DFT results

At the PET-OMAD-S (machine-learned potential) level, Pd2SiGe [Pmc2_1] (1 + 1 superlattice) shows a Debye characteristic temperature from elastic data of 335.1 K.

According to HSE03, anatase HfO2 [I41/amd] has a calculated E_gap of 5.89 eV. In experiments on HfO2 (phase not stated), the band gap is 5.8 eV (approximate value).

At the PBE level, TaNbAsP [Pmn21] (2 + 2 superlattice) shows a heat of formation of -0.79 eV/atom.

At the r2SCAN level, Nb2CN [R-3m] shows an atomic volume of 11.0 Å3/atom.

At the PBE0@PBE level, a two-dimensional structure of InGaSe2 (two layers, turned 180°, Se over a hollow) (remark: doubtful) shows an EA of 4.14 eV.

According to r2SCAN, Ca2ScReO6 [Fm-3m] (remark: doubtful) has a net magnetic moment μ of 0.20 μ_B/atom.

According to PET-OMat-S+D3(BJ) (machine-learned potential), a two-dimensional structure of In2SeS (two layers, turned 180°, Se over In) has a bilayer E_bind per unit area of 0.297 J/m².

According to PBE, scandium tantalate [Cmmm] (remark: doubtful) has an average electron effective mass of 0.87 m₀.

According to LDA, rock-salt aluminum arsenide has an atomic volume of 17.6 Å3/atom. Measurements on AlAs (F-43m) find a volume of 22.67 Å³/atom (diffraction).

At the vdW-DF2 level, HfCo2 [Fd-3m] shows an atomic volume of 14.3 Å3/atom. In the lab, it shows a volume of 13.68 Å³/atom (diffraction).

At the PBE+D3(BJ) level, a sheet of ZrS2 (two layers, turned 180°, S over S) shows a calculated E_gap of 0.94 eV.

According to HSE06, a two-dimensional structure of titanium diselenide (two layers, parallel, Se over Ti) has a calculated minimum direct band gap of 1.519 eV.

At the PBEsol level, HgZnSeTe [Pmm2] shows an atomic volume of 28.2 Å3/atom.

At the r2SCAN level, LiTaO3 [R-3c] (remark: doubtful) shows an average electron effective mass of 0.65 m₀.

At the PBE+D3(BJ) level, a two-dimensional structure of ZrTiBr2 (two layers, parallel, Br over Ti) shows an electronic density of states near the Fermi level (within about 0.2 eV) of 0.601 states/eV per atom and a bilayer E_bind per unit area of 0.369 J/m².

At the r2SCAN level, LiBiTe2 [I4_1/amd] shows a calculated density of 6.497 g/cm³, an average nearest-neighbor distance of 3.101 Å, a unit-cell parameter a of 6.202 Å, a c lattice constant of 12.52 Å and a mean bond length at the Li site for 6-fold coordination of 3.111 Å.

At the BLYP level, WC-type tantalum carbide [P-6m2] shows an atomic volume of 12.0 Å3/atom. Experiment gives TaC (Fm-3m) a volume of 11.04 Å³/atom (diffraction).

At the WC level, a sheet of MoS2 (two layers, turned 180°, S over Mo) shows an ionization potential of 5.47 eV.

At the GFN1-xTB (tight binding) level, 2H-WSe2 [P63/mmc] shows a C44 of 17.50 GPa and a Poisson's ratio νH in the Hill approximation of 0.207. Experiment gives WSe2 (2H, P63/mmc) a C44 of 18.6 GPa (few layers, 300 K, Raman spectroscopy with linear chain analysis).

According to rSCAN, BaSrMg4Bi4 [P-3m1] (1 + 1 superlattice) has a calculated E_gap of 0.98 eV.

At the PBE+D3(BJ) level, a two-dimensional structure of InGaTe2 (two layers, parallel, Te over a hollow) (remark: doubtful) shows an ionization potential of 4.81 eV.

At the HSEsol level, AlInN2 [R-3m] shows a calculated E_gap of 2.79 eV. As measured, Al0.5In0.5N (alloy, wurtzite, P63mc) has an optical gap of 2.56 eV (film, sputtered on sapphire, degenerate n-type 10^20-10^21 cm-3, Burstein-Moss shifted).

At the PBEsol level, TaNbO4F2 [Pmmm] (3 + 3 superlattice) shows a calculated density of 5.159 g/cm³, an average nearest-neighbor distance of 1.954 Å, a unit-cell parameter a of 4.068 Å, a b lattice parameter of 5.452 Å, a c lattice constant of 16.37 Å and a mean bond length at the Ta site for 6-fold coordination of 1.966 Å.

At the r²SCAN+rVV10 level, a sheet of WSTe (remark: doubtful) shows an EA of 3.05 eV.

According to MACE-MPA-0 (machine-learned potential), AgAuCuIn [Pmm2] (1 + 1 superlattice) has an atomic volume of 17.7 Å3/atom.

According to PET-MAD-S 1.6 (machine-learned potential), Li2CuAgF4 [P-3m1] (2 + 2 superlattice) has a heat of formation of -2.13 eV/atom.

At the revPBE+D3(BJ) level, a two-dimensional structure of Bi2SeTe2 (two layers, parallel, Te over Se) (remark: doubtful) shows an EA of 4.89 eV.

At the HSEsol level, 3R-MoSSe [R3m] shows a calculated E_gap of 1.17 eV. Experiment gives MoSSe (Janus 1H monolayer, P3m1) an optical gap of 1.75 eV (monolayer, 77 K, photoluminescence).

At the HSE06@PBE level, hafnium tetrachloride [P2/c] shows a calculated E_gap of 5.45 eV.

At the MACE-MPA-0 (machine-learned potential) level, TiNbMo2 [C2/m] shows an atomic volume of 16.4 Å3/atom.

At the LDA level, MnFePtNi [R3m] (remark: not the ground state) shows a spin polarization near the Fermi level of -14.01 % and a maximum site-projected spin moment of 2.412 μB.

At the LDA level, a two-dimensional structure of niobium disulfide (two layers, turned 180°, S over S) shows a vacuum work function of 6.34 eV.